Computed values

With DFT-LDA, we obtain for PtZnO$_{2}$ (platinum zinc oxide) (space group P4/nmm) a calculated lowest direct bandgap of 0.780 eV.
Calculations on Hf$_{3}$P$_{2}$S$_{3}$ (space group P$\bar{6}$2m) with MACE-MPA-0 (machine-learned potential) yield a Hill shear modulus of 26.38 GPa, a VRH Young's modulus of 72.84 GPa, an elastic stiffness coefficient c$_{11}$ of 205.8 GPa, an elastic stiffness coefficient c$_{12}$ of 92.72 GPa, an elastic stiffness coefficient c$_{13}$ of 37.16 GPa and an elastic stiffness coefficient c$_{33}$ of 181.6 GPa.
When unstrained Zr3GeO8 (I-42m) is measured, the volume is 10.91 Å³/atom (diffraction). With DFT (PBE), we obtain for Zr$_{3}$GeO$_{8}$ (space group I$\bar{4}$2m) (-2% axial strain in the [110] direction) a cell volume per atom of 11 Å^3/atom.
Experimentally, In2O3 (R-3c) has an optical gap of 3.7 eV (corundum (α)). Calculations on corundum-type indium oxide (space group R$\bar{3}$c) with DFT-LDA yield a calculated band gap of 1.1 eV.
Calculations on GeSn3C6 (space group Cm) with WC (remark: doubtful: it includes the strain energy of another functional's geometry) yield an E$_{form}$ of 0.8 eV atom⁻¹.
Calculations on BaAgAs (barium silver arsenide) (space group P6$_{3}$/mmc) (+3% (10$\bar{1}$0) biaxial strain, out-of-plane dimension fixed) with mBJ yield a calculated lowest direct bandgap of 0.379 eV.
Calculations on cadmium diphosphide (space group Pa$\bar{3}$) with PBE+D3(BJ) (remark: doubtful: it includes the strain energy of another functional's geometry) yield an E$_{form}$ of 0.2 eV atom⁻¹.
With SevenNet-l3i5 (machine-learned potential), we obtain for CuTlF4 (space group R-3m) an E$_{form}$ of -1.6 eV atom⁻¹.